Within r²SCAN+rVV10, averaged at 300 K, rhombohedral AlGeTe (space group No. 166) is found to have an average effective mass of holes of 0.34 m₀.
Within r²SCAN+rVV10, monoclinic LuYC2Br2 (space group No. 8) is found to have a smallest principal plasma frequency ħω_p of 0.37 eV, an α_sol (flat surface) of 54 %, a plasmonic FOM (−Re ε/Im ε) at 633 nm of 0.00 and a reflectance R at λ = 633 nm of 35 %.
Within r²SCAN, ScBe5 (space group P6/mmm) is found to have a resistivity ρ at 300 K of 9.4 uOhm cm.
monoclinic MoTeO5 (space group No. 4) was studied in r²SCAN+rVV10, where its mass density equals 4.84 g/cm³, its formation energy with respect to competing phases equals 36 meV per atom and its cohesive energy of the solid equals 4.89 eV atom⁻¹.
Within the Bethe-Salpeter equation (on r²SCAN's bands, from G0W0's gap), Cs2Ge3O7 (space group P-421m) (gap: G0W0) is found to have a theoretical optical gap (first bright exciton, based on the G₀W₀ band gap) of 4.89 eV.
tetragonal MgGaAlSe4 (space group No. 82) was studied in r²SCAN+rVV10, where its formation energy per atom equals -1.04 eV atom⁻¹.
Within r²SCAN+rVV10, rhombohedral chromium germanium tritelluride (CrGeTe3) (space group No. 148) is found to have a hole effective mass in the heaviest direction of 5.64 m₀, an energy separation to the next band at the valence band maximum of 0.00 eV, a smallest vertical gap to the next band up among states near the conduction band edge of 0.54 eV and a closest approach in energy of the top valence band to the next lower band around the VBM of 0.00 eV.
cubic LiCu2Ge (space group No. 225) was studied in r²SCAN, where its resistivity ρ at 300 K equals 7.2 uOhm cm.
Within r²SCAN, orthorhombic Ba3In2N4 (space group No. 52) is found to have a mass density of 6.26 g/cm³, a formation energy with respect to competing phases of 198 meV per atom and a cohesive energy of the solid of 3.81 eV atom⁻¹.
tetragonal LiPd4SiI3 (space group No. 123) was studied in r²SCAN+rVV10, where its atomic volume equals 23.2 Å3/atom.
rhombohedral GaBr3Cl6 (space group No. 148) was studied in rev-vdW-DF2, where its mass density equals 3.21 g/cm³ and its formation energy with respect to competing phases equals 49 meV per atom.
Within HSE06, orthorhombic In3AsTe3 (space group No. 38) is found to have a theoretical band gap of 0.20 eV.
Within HSE06, rhombohedral LiBi2SbO6 (space group No. 146) is found to have a formation energy per atom of -1.38 eV atom⁻¹.
cubic Rh3Sb (space group No. 221) was studied in r²SCAN, where its atomic volume equals 15.1 Å3/atom.
TlCdBO3 (space group P213) was studied in HSE06, where its atomic volume equals 16.6 Å3/atom.
Within r²SCAN, rhombohedral Na3CoH6 (space group No. 148) is found to have an ω_max(Γ) without LO-TO splitting of 1972 1/cm, a position of the strongest IR band of 1757 1/cm, a fraction of the total IR intensity in the strongest line of 60 %, a maximum IR mode intensity of 4788 km/mol per formula unit and a volume-normalized sum of all IR mode intensities of 81.82 km/mol per Å³.
Within r²SCAN, tetragonal Pd6In2B (space group No. 123) is found to have an atomic volume of 15.3 Å3/atom.
Within r²SCAN, orthorhombic ScRh6Ir2 (space group No. 71) is found to have a mass density of 13.45 g/cm³, a cohesive energy of the solid of 5.90 eV atom⁻¹ and a DOS(EF) of 1.194 per eV per atom.
Within r²SCAN+D4, cubic hydrogen chloride (HCl) (space group No. 198) is found to have an atomic volume of 19.2 Å3/atom. Experimentally, HCl (Cmc21) has a volume of 19.77 Å³/atom (diffraction).
Within PBEsol, for the best-conducting or the mean polarisation, cubic RuOsAl2 (space group No. 225) (wavelength: 633, thickness: 10) is found to have a lowest plasmon energy (best-conducting or mean polarization) of 2.15 eV.
Within r²SCAN, cubic Sc2WN4 (space group No. 227) (temperature: 300, grain: 50) is found to have a maximum directional lattice thermal conductivity at 300 K from the Boltzmann transport equation with r2SCAN of 19.19 W m⁻¹ K⁻¹, a lattice thermal conductivity along the least conductive direction at 300 K (BTE, r2SCAN) of 19.19 W m⁻¹ K⁻¹, a max/min LTC anisotropy at 300 K (DFT-r2SCAN + BTE) of 1.00, a lattice contribution to the thermal conductivity at 300 K (directional average, single isotope per element, r2SCAN + BTE) of 19.27 W m⁻¹ K⁻¹, an average phonon linewidth-to-frequency ratio at 300 K from the Boltzmann transport equation with r2SCAN of 1.5 % and a Wigner coherence term as a fraction of the total lattice thermal conductivity at 300 K (r2SCAN, Boltzmann transport) of 2 %.
orthorhombic Hg3In2Te5Br2 (space group No. 38) was studied in r²SCAN+rVV10, where its magnetization M equals 0.00 Bohr magnetons per atom.
Within r²SCAN+D4, orthorhombic ThSbTe (space group No. 71) is found to have an atomic volume of 32.8 Å3/atom.
Within r²SCAN, ScO(OH)·H2O (space group P21) is found to have an atomic volume of 9.5 Å3/atom.